DFT results

Compound; Symmetry; Case; Theory; Calculated bandgap [eV]; measured
Janus SnSSe; P3m1; +0.75% isotropic strain within the (0001) plane; HSE06@PBE; 1.39; SnSSe (alloy, P-3m1): band gap 1.59 eV (nanostructure, diffuse reflectance)
Na4Br3Cl; Pm-3m; +2% biaxial strain in the (001) plane; HSE06@PBE; 5.44; -
HfTaTi2Si4; Pmmm; -; MS2; 0.00; -
Al3Ga3WO12; R3; -; HSE06@PBE; 4.88; -
ZrGe2SiO8; C2; -; HSE06@PBE; 6.17; -
LiCd5O3F5; R3m; (0001) biaxial strain, ε∥ = +1%, ε⊥ = 0; DFT (PBE); 0.93; -
TaPt2Te6; C2/m; P = 3 GPa; r2SCAN+D3(BJ); 0.00; -
ScGaN2; P4/mmm; -2.4% uniaxial strain along [100], other dimensions held; DFT-LDA; 0.00; -
ScVSi2; Pmn21; (001) biaxial strain, ε∥ = +2%, ε⊥ = 0; rSCAN; 0.00; -
BaAl2HfO6; P4/mmm; P = 2.5 GPa; DFT (PBE); 2.06; -
α-trisilicon tetranitride; P31c; -; HSE06@PBE; 6.13; optical gap 5.6 eV (powder, diffuse reflectance edge)
Zn6WO8; Fm-3m; P = 2 GPa; DFT-LDA; 0.00; -
InGa2PAs2; Imm2; -; DFT (PBEsol); 0.46; -
Cd5HgTe6; C2/m; at 3 GPa; DFT (PBE); 0.00; -
ordered Hf0.25Zr0.75O2; P-4m2; (001) biaxial strain, ε∥ = +1.6%, ε⊥ = 0; r2SCAN meta-GGA; 4.39; -
high quartz (silicon(IV) oxide); -; uniaxial strain ε = +0.5% along [0001]; HSE06 hybrid DFT; 7.50; unstrained SiO2 (phase not stated): band gap 9.0 eV (indirect)